- In5Ga3Bi8 (C2/m): HSE06 mean atomic volume 28.8 Å^3/atom
- FeN3O3Br (P63mc): DD-r2SCANH calculated bandgap 4.08 eV
- tetragonal CoAg6Al (P4/mmm), biaxially strained by +2.25% in the (001) plane, cell otherwise fixed: TM magnetic moment 0.00 μB/atom
- tetragonal MgIr2Ga2 (P4/mbm): rMS-RPBEl mean atomic volume 15.1 Å^3/atom
- orthorhombic Mn2FePd6 (Fmmm), [100]–[010] shear strain: +1.5%: PBEsol (remark: not the ground state) magnetic moment 1.39 μB/atom
- trigonal Au3Ag4Cu2Sn3 (P3m1): HSE06 calculated bandgap 0.00 eV
- CrAsSiO (Pmmn), spins parallel: PBEsol lattice constant a 3.978 Å, length of lattice vector b 3.978 Å, lattice constant c 8.206 Å, ρ 4.374 g/cc, average nearest-neighbor distance ⟨d_NN⟩ 2.247 Å
- rhombohedral Fr3K2AgSbP (R3m): AK13 calculated direct band gap 2.513 eV
- cubic Pt7Al (Fm-3m), lattice fixed to that of Hg7Al: r2SCAN average nearest-neighbor distance ⟨d_NN⟩ 3.274 Å, mean distance between the platinum site and the 12 closest atoms 3.274 Å
- monoclinic CrAu5 (Pm): PBEsol lattice constant a 2.864 Å, length of lattice vector b 4.732 Å, lattice constant c 7.491 Å, ρ 17.26 g/cc, average nearest-neighbor distance ⟨d_NN⟩ 2.795 Å, angle β between the conventional lattice vectors a and c 100.7 deg
- orthorhombic Y5ScIr3Pd3 (Imm2): HSE06 (remark: doubtful: it includes the strain energy of another functional's geometry) E_form -1.03 eV per atom
- hexagonal TaNi7 (P-6m2): HSE06 (remark: doubtful: a missing or small moment may come from starting with too little spin, or none) softest optical mode frequency at q = 0 (negative if unstable) 103.0 cm^-1
- rhombohedral ErAlH6 (R-3m): HSEsol largest local magnetic moment (spin contribution) 2.935 Bohr magnetons
- triclinic C4H4AlI3N2 (P-1): rVV10 softest optical mode frequency at q = 0 (negative if unstable) 21.13 cm^-1
- monoclinic ordered ZrIrSi0.75Ge0.25 (Pm), uniaxially strained by -4.5% along [100]: MACE-MPA-0 (machine-learned potential) E(ε) − E(0) 21.52 meV/atom, stress along the uniaxial loading direction (positive for tension) -9.077 GPa
- trigonal SrZrP2O8 (P-3m1): HSE06+BSE binding energy E_bind of the lowest momentum-direct exciton 1.125 eV, E_X (lowest bright state) 4.760 eV, n at 589 nm including e–h interaction 1.750
- Mg6Pt2Ag (P-3m1): PBEsol bulk modulus 75 GPa
- NpAu2Ge2 (I4/mmm): HLE17 (remark: not the ground state; doubtful: the cells may be in different spin or electronic states, so their differences needn't come from the stated change) density of states N(E) averaged over approximately E_F ± 0.2 eV 0.934 states/eV per atom, spin polarization P close to the Fermi level 69.30 %, largest local magnetic moment (spin contribution) 4.460 Bohr magnetons
- MoCo3 (R-3m): r2SCAN E_form 0.12 eV per atom [lab value: MoCo3 (P63/mmc): formation enthalpy -21.2 kJ/mol (298 K, solid-electrolyte emf data)]
- hexagonal Bi2Si3O9 (P63/m): TASK directionally averaged hole effective mass (harmonic mean) 2.193 m_0
- monoclinic In5BAs6 (Pm): PET-OMAD-S (machine-learned potential) E_form -0.03 eV per atom
- LaCuZn2Si (Imm2): PBEsol calculated bandgap 0.00 eV
- monoclinic C6H6ClNO (P21): HSE06+D3(BJ) mean atomic volume 10.4 Å^3/atom
- trigonal RuCoCu2Al6 (P3m1): WC calculated bandgap 0.00 eV